DFT results

Calculations on AgPdSc in Cmcm (+1.5% [010]/[100] shear strain) with DFT-PBEsol (remark: without LO-TO splitting) yield a highest phonon wavenumber at q = 0 (without LO–TO splitting) of 248 cm-1.

Calculations on Na2Bi2O2SSe in P4mm (-1.5% uniaxial strain along [001]) with DFT-PBEsol (remark: without LO-TO splitting) yield a highest phonon wavenumber at q = 0 (without LO–TO splitting) of 434 cm-1.

With DFT-r2SCAN, we obtain for Zn$_{2}$BeMgS$_{4}$ in P3m1 (remark: without LO-TO splitting) a highest phonon wavenumber at q = 0 (without LO–TO splitting) of 588 cm-1.

Calculations on Sr3BiO in Pm-3m with DFT (LDA) (remark: without LO-TO splitting) yield a highest phonon wavenumber at q = 0 (without LO–TO splitting) of 272 cm-1.

Calculations on AlMo$_{3}$Nb$_{2}$ in R$\bar{3}$m with DFT-PBEsol (remark: without LO-TO splitting) yield a highest phonon wavenumber at q = 0 (without LO–TO splitting) of 487 cm-1.

With SevenNet-l3i5 (machine-learned potential), we obtain for In3Al2AsSb4 in R3m (-1.5% biaxial strain in the (0001) plane, other dimensions held) (remark: without LO-TO splitting) a highest phonon wavenumber at q = 0 (without LO–TO splitting) of 333 cm-1.

With DFT-PBEsol, we obtain for VNbO$_{5}$ in Pnma (remark: without LO-TO splitting) a highest phonon wavenumber at q = 0 (without LO–TO splitting) of 1028 cm-1.

Calculations on chalcopyrite BeGeP$_{2}$ with DFT-PBEsol (remark: without LO-TO splitting) yield a highest phonon wavenumber at q = 0 (without LO–TO splitting) of 617 cm-1.

With DFT-HSE06, we obtain for LaMn2Si2 in I4/mmm (remark: doubtful; without LO-TO splitting) a highest phonon wavenumber at q = 0 (without LO–TO splitting) of 354 cm-1.

With GFN1-xTB (tight binding), we obtain for AlGa$_{5}$P$_{2}$As$_{4}$ in R3 (under uniaxial strain of +1.2% in the [1$\bar{1}$00] direction) (remark: without LO-TO splitting) a highest phonon wavenumber at q = 0 (without LO–TO splitting) of 359 cm-1.

Calculations on RhAlLi$_{2}$O$_{4}$ in P2/m with DFT-HSE06 (remark: without LO-TO splitting) yield a highest phonon wavenumber at q = 0 (without LO–TO splitting) of 648 cm-1.

With PET-OMAD-S (machine-learned potential), we obtain for ordered CaZnSi$_{0.5}$Ge$_{0.5}$ in P$\bar{6}$m2 (remark: without LO-TO splitting) a highest phonon wavenumber at q = 0 (without LO–TO splitting) of 313 cm-1.

Calculations on GaInSe$_{2}$Te in Cm (ε$_{biax}$ = -2.25% in the (001) plane, all other strains zero) with rVV10 (remark: without LO-TO splitting) yield a highest phonon wavenumber at q = 0 (without LO–TO splitting) of 276 cm-1.

With DFT-PBEsol, we obtain for InPbCsCl$_{6}$ in P312 (-2.4% strain along [11$\bar{2}$0], no Poisson relaxation) (remark: without LO-TO splitting) a highest phonon wavenumber at q = 0 (without LO–TO splitting) of 259 cm-1.

With DFT-PBEsol, we obtain for MoVGe$_{4}$ in Cmmm (remark: without LO-TO splitting) a highest phonon wavenumber at q = 0 (without LO–TO splitting) of 281 cm-1.

With rVV10, we obtain for PtS$_{2}$Cl$_{6}$ in P$\bar{1}$ (under 6 GPa pressure) (remark: without LO-TO splitting) a highest phonon wavenumber at q = 0 (without LO–TO splitting) of 459 cm-1.

With rVV10, we obtain for orthorhombic CuGeO3 in Pmma (-0.5% biaxial strain in the (001) plane) (remark: not the ground state; without LO-TO splitting) a highest phonon wavenumber at q = 0 (without LO–TO splitting) of 783 cm-1. Experimentally, unstrained CuGeO3 (orthorhombic, Pmma) has a highest zone-centre phonon of 880 cm⁻¹ (powder, 300 K, FT-Raman spectroscopy).

With PET-OMat-S (machine-learned potential), we obtain for CuMoZrHf in F$\bar{4}$3m (remark: without LO-TO splitting) a highest phonon wavenumber at q = 0 (without LO–TO splitting) of 190 cm-1.

With PET-MAD-S 1.6 (machine-learned potential), we obtain for TlNa$_{4}$I$_{5}$ in Immm (remark: without LO-TO splitting) a highest phonon wavenumber at q = 0 (without LO–TO splitting) of 156 cm-1.

Calculations on Zn$_{8}$Ni in I4/mmm (constrained to the NiAg$_{8}$ lattice) with PET-OMat-S (machine-learned potential) (remark: without LO-TO splitting) yield a highest phonon wavenumber at q = 0 (without LO–TO splitting) of 127 cm-1.

Calculations on Co2C in Pnnm (-2.25% biaxial strain in the (001) plane, other dimensions held) with DFT-PBEsol (remark: without LO-TO splitting) yield a highest phonon wavenumber at q = 0 (without LO–TO splitting) of 764 cm-1.

With DFT-r2SCAN, we obtain for GaIn$_{2}$N$_{2}$As in P3m1 (+1.5% [1$\bar{1}$00]/[11$\bar{2}$0] shear strain) (remark: without LO-TO splitting) a highest phonon wavenumber at q = 0 (without LO–TO splitting) of 597 cm-1.

Calculations on Hg5SSe4 in R3m with DFT-PBEsol (remark: without LO-TO splitting) yield a highest phonon wavenumber at q = 0 (without LO–TO splitting) of 246 cm-1.

Calculations on AlCu$_{2}$Mn Heusler alloy with DFT-HSE06 (remark: without LO-TO splitting) yield a highest phonon wavenumber at q = 0 (without LO–TO splitting) of 259 cm-1.

Calculations on titanium dioxide(B) in C2/m (under uniaxial strain of -0.5% in the [010] direction) with DFT-r2SCAN (remark: without LO-TO splitting) yield a highest phonon wavenumber at q = 0 (without LO–TO splitting) of 852 cm-1. Experiment gives TiO2 (C2/m) a highest zone-centre phonon of 857 cm⁻¹ (nanostructure, Raman spectroscopy).

With DFT-r2SCAN, we obtain for L10 IrNb (remark: without LO-TO splitting) a highest phonon wavenumber at q = 0 (without LO–TO splitting) of 204 cm-1.

Calculations on Mg$_{3}$STe$_{2}$ in Imm2 with PET-MAD-S 1.6 (machine-learned potential) (remark: without LO-TO splitting) yield a highest phonon wavenumber at q = 0 (without LO–TO splitting) of 331 cm-1.

With PET-OMat-S (machine-learned potential), we obtain for Ag$_{2}$Pd$_{5}$Ni in P2/m (remark: without LO-TO splitting) a highest phonon wavenumber at q = 0 (without LO–TO splitting) of 221 cm-1.

With PET-OMat-S (machine-learned potential), we obtain for tetragonal H1 K1 Rb2 Te1 in P4/mmm, no. 123 (remark: without LO-TO splitting) a highest phonon wavenumber at q = 0 (without LO–TO splitting) of 626 cm-1.

Calculations on SnGe$_{2}$N$_{4}$ in Imma (+0.5% biaxial strain parallel to (010)) with DFT-PBEsol (remark: without LO-TO splitting) yield a highest phonon wavenumber at q = 0 (without LO–TO splitting) of 764 cm-1.

Calculations on Pd$_{8}$Te in I4/mmm (under uniaxial strain of +1% in the [001] direction) with DFT-r2SCAN (remark: without LO-TO splitting) yield a highest phonon wavenumber at q = 0 (without LO–TO splitting) of 184 cm-1.

Calculations on Zr3BN in R32 with DFT-PBEsol (remark: without LO-TO splitting) yield a highest phonon wavenumber at q = 0 (without LO–TO splitting) of 577 cm-1.